Computed values

At the PET-MAD-S 1.6 (machine-learned potential) level, V2Re (P-3m1) shows an elastic stiffness coefficient c44 of 84.32 GPa, a ν (Hill average) of 0.318, a longitudinal sound velocity v_l (polycrystalline) of 5.010 km s⁻¹, a transverse elastic wave velocity in the polycrystal of 2.587 km s⁻¹ and a Debye characteristic temperature from elastic data of 360.2 K.

According to HISS+SOC, BaO2 (I41/amd) (remark: doubtful: the run may have ended in a false, metastable or unconverged electronic or spin state) has a theoretical band gap E_g of 0.27 eV.

At the SevenNet-l3i5 (machine-learned potential) level, Cu2PS4 (I-42m) (+1.2% biaxial strain in the (001) plane) shows a wavenumber of the lowest-lying optical phonon at the Brillouin zone centre (negative if imaginary) of 69.66 cm-1.

At the PBEsol level, AgGaTe2 (R3m) (on the lattice of AgInTe2) (remark: without LO-TO splitting) shows a top zone-centre optical mode of 192 cm-1.

Experiment gives CdSe (F-43m) a = 6.06 Å (zincblende, 300 K) and a density of 5.655 g/cm³ (zincblende, 300 K). At the r2SCAN level, zinc blende CdSe shows a cell length a of 6.138 angstrom, a volumetric mass density of 5.497 g/cm^3, a ⟨d_NN⟩ of 2.658 angstrom, a minimum first-shell distance around Cd of 2.658 angstrom and a maximum first-shell bond length around cadmium of 2.658 angstrom.

At the PET-OMat-S (machine-learned potential) level, In2GaBi3 (I-4m2) shows an elastic stiffness coefficient c44 of 20.63 GPa, a ν (Hill average) of 0.300, a longitudinal sound velocity v_l (polycrystalline) of 2.793 km s⁻¹, a transverse elastic wave velocity in the polycrystal of 1.492 km s⁻¹ and a Debye characteristic temperature from elastic data of 147.3 K.

At the r2SCAN level, LaIrNi (Imma) shows a λ_e-ph of 0.415 and a mean free path of electrons at room temperature of 3.887 nm.

At the AM05 level, K2MgSiS4 (I-42m) shows a theoretical band gap E_g of 3.64 eV.

At the HSE06 level, In2Si2S3O3 (P1) (+2% uniaxial strain along [001]) shows a cell length a of 5.518 angstrom, a lattice constant b of 5.694 angstrom, a c lattice constant of 6.275 angstrom, a volumetric mass density of 4.103 g/cm^3, a ⟨d_NN⟩ of 1.911 angstrom and a minimum first-shell distance around Si of 1.629 angstrom.

Measurements on unstrained La2CuO4 (Cmce) find a volume of 13.58 Å³/atom (diffraction). According to PBEsol, T′-La2CuO4 (I4/mmm) (+1% biaxial strain in the (001) plane) has a volume of 14.2 Å³/atom.

According to OFR2, Co2FeSi (Fm-3m) has a volume of 10.7 Å³/atom.

According to rev-vdW-DF2, CaYSb (P4/nmm) has a mean density of states in a window of roughly ±0.2 eV centred on E_F of 1.022 states/eV per atom.

At the PBEsol level, GaAl2Sb3 (I-4m2) shows a wavenumber of the lowest-lying optical phonon at the Brillouin zone centre (negative if imaginary) of 55.05 cm-1, an orientation-averaged phonon thermal conductivity at room temperature of 31.17 W/mK, a lattice thermal conductivity perpendicular to the c axis at room temperature of 32.37 W/mK and a mean phonon thermal conductivity κ_ph at room temperature, excluding phonon-isotope scattering of 31.77 W/mK.

At the HSE06 level, Al2B4As3Sb3 (P3m1) shows a theoretical minimum direct energy gap of 1.072 eV and a directional harmonic mean hole mass ⟨1/m_h*⟩⁻¹ of 0.265 m_0.

At the PET-OMAD-S (machine-learned potential) level, BaSrNBr (R3m) shows a wavenumber of the lowest-lying optical phonon at the Brillouin zone centre (negative if imaginary) of 73.78 cm-1, an orientation-averaged phonon thermal conductivity at room temperature of 2.283 W/mK, a lattice thermal conductivity perpendicular to the c axis at room temperature of 2.629 W/mK, a c-axis κ_lat at room temperature of 1.589 W/mK and a mean phonon thermal conductivity κ_ph at room temperature, excluding phonon-isotope scattering of 2.295 W/mK.

At the PET-OMat-S (machine-learned potential) level, YNiC2 (Amm2) (remark: without LO-TO splitting) shows a top zone-centre optical mode of 1315 cm-1.